First-principles data

| crystal | space group | case | experiment | method | remark | result |
|---|---|---|---|---|---|---|
| ordered Al0.25In0.75Se | P1, no. 1 | ultrathin sheet, 2 layers | - | rVV10 | doubtful | E_vac − E_VBM 5.52 eV |
| Ni | Fm-3m | (311) surface, 9.4 Å film | - | PBEsol | - | average distance from each atom to its closest neighbor 2.392 angstrom; distance between the top and bottom atomic planes of the slab 8.112 angstrom; minimum distance between any two atoms 2.366 angstrom |
| calcium stannate | R-3, no. 148 | - | - | PBEsol | doubtful | hole effective mass (harmonic mean over directions) 2.166 m_0 |
| ordered Mg0.5Zn0.5O | P4/mmm, no. 123 | - | - | r2SCAN | - | volume per atom 9.5 Å3/atom |
| TlGaPAs | R3m, no. 160 | (11-20)-oriented surface, 6.2 Å film | - | PBE+D3(BJ) | doubtful: it includes the strain energy of another functional's geometry | surface energy 0.71 J m⁻² |
| dicobalt boride | I4/mcm, no. 140 | - | - | PBE | - | heat of formation -0.25 eV per atom |
| hexagonal graphite (carbon) | - | ultrathin sheet, 5 layers | C (graphene monolayer, P63/mmc): work function 4.4 eV (monolayer, UPS) | r2SCAN | doubtful | work function Φ 4.37 eV |
| InAlGaAs3 | C222_1, no. 20 | - | - | r2SCAN | - | heat of formation -0.48 eV per atom |
| CdHgZnS3 | P3m1, no. 156 | (11-20)-oriented surface, 4.0 Å film | - | HSE06@PBE | - | E_vac − E_VBM 6.58 eV |
| VO2 | - | (100) film, about 9 Å thick, with S for the outermost O | - | PBE | - | work function Φ 5.89 eV |
| bcc iron | Im-3m, no. 229 | (111)-oriented surface, 4.0 Å film | Fe (Im-3m): mean surface energy 2.17 J/m² | PBEsol | - | surface energy 3.09 J m⁻² |
| ordered In0.125Ga0.375Al0.5P0.75As0.25 | Pm, no. 6 | - | - | PBEsol | - | hole effective mass (harmonic mean over directions) 0.221 m_0; energy of mixing ΔE_mix (reference states: Ga2Al2P3As and In2Al2P3As, both in space group Pm) -2.037 meV/atom |
| Zn2PI | R3m, no. 160 | - | - | PBE+D3(BJ) | - | hole effective mass (harmonic mean over directions) 0.232 m_0; Hill-averaged shear modulus GH 12.67 GPa; modulus of elasticity (Hill average) 33.94 GPa; elastic tensor component C11 96.86 GPa; elastic tensor component C12 37.97 GPa |
| ordered Mg0.25Cd0.5Zn0.25Te | I-4, no. 82 | - | - | PBE | - | volume per atom 34.4 Å3/atom |
| InGaNAs | - | (11-20) film, about 7 Å thick (on the ordered crystal's own axes), with Sb for the outermost As | - | r2SCAN | - | E_vac − E_VBM 4.65 eV |
| Ge3Si | R3m | (11-20) surface, 7.9 Å film, hydrogen-capped | - | r2SCAN | - | E_vac − E_VBM 4.63 eV |